- titanium disulfide, nanosheet, double layer, interlayer rotation 180°, S–S eclipsed across the interface: DFT (PBE) vacuum work function 5.84 eV
- tin disulfide, nanosheet, bilayer, 0° twist, S over deeper-lying S: DFT (PBEsol) calculated lowest direct bandgap 1.655 eV
- CaCl2-type calcium bromide: r2SCAN meta-GGA volume 33.1 Å^3/atom; vs measured: volume 32.74 Å³/atom (diffraction)
- MnFeCo4Ni2 (P3m1, trigonal), 1/1 SL: SevenNet-0 (machine-learned potential) volume 10.7 Å^3/atom
- HfSSe, nanosheet: PBE+D3(BJ) E_form -1.42 eV/atom
- Pt2NiPdGe4 (P21, monoclinic), 2/2 SL: DFT (PBE) volume 16.1 Å^3/atom
- HfCo2 (Fd-3m, cubic): PET-OMat-S (machine-learned potential) E_form -0.38 eV/atom; vs measured: formation enthalpy -118.2 kJ/mol, or -0.4084 eV/atom (298 K, direct synthesis calorimetry)
- NbTiGe2 (Pmmm, orthorhombic): rSCAN density of states within about 0.4 eV of the Fermi energy 0.531 states/eV per atom